Simulation summary

## hexagonal Ga$_{3}$Hf$_{5}$ (space group P6$_{3}$/mcm, hexagonal)
DFT (r2SCAN) results
mean atomic volume: 19.4 Å³/atom
measured: volume = 19.48 Å³/atom (diffraction)